Simulation summary

F7 Li1 Mn1 Zr1 (Cmcm)
functional: r2SCAN
magnetic moment per atom: 0.50 Bohr magnetons per atom

zinc-blende ZnS, -1% biaxial strain in the (111) plane
functional: HSE06@PBE
theoretical bandgap energy: 3.44 eV
measured: unstrained ZnS (β, F-43m): band gap 3.6 eV (0 K)

Ag3 La1 Si2 (P6/mmm)
functional: PET-OMAD-S (machine-learned potential)
atomic volume: 18.9 Å³ per atom

PrV4Ir4Al4 (I4/mmm)
functional: PBE
heat of formation: -0.48 eV/atom

Co1 Na2 O4 Ru1 (C2/m), +2.4% biaxial strain in the (100) plane, other dimensions held
functional: PBE
magnetic moment per atom: 0.61 Bohr magnetons per atom

ordered MoSe0.5Te1.5 (P3m1)
functional: LDA
theoretical bandgap energy: 0.52 eV

α-Co (P63/mmc)
functional: revPBE
atomic volume: 11.1 Å³ per atom
measured: volume 11.08 Å³/atom (diffraction)

In1 Na1 O1 (P4/mmm)
functional: SevenNet-0 (machine-learned potential)
C44: 21.31 GPa
Hill-averaged Poisson ratio: 0.250
longitudinal sound speed in the polycrystalline material: 3.981 km/s
polycrystalline shear wave velocity: 2.299 km/s
θ_D from elastic constants: 293.4 K